First-principles data

Calculations on MoNiP in P$\bar{6}$2m with r2SCAN yield a mean atomic volume of 12 Å^3/atom. Experimentally, MoNiP (P-62m) has a volume of 12.24 Å³/atom (diffraction).
Calculations on SrBi$_2$Se$_4$ in R$\bar{3}$m with HSE06+D3 yield a mean atomic volume of 28 Å^3/atom.
With r²SCAN+rVV10, we obtain for PdTe in P4$_2$/m a mean atomic volume of 24 Å^3/atom. In experiments on PdTe (P63/mmc), the volume is 21.17 Å³/atom (diffraction).
With r²SCAN+rVV10, we obtain for K6ZnS4 in P63mc a mean atomic volume of 28 Å^3/atom.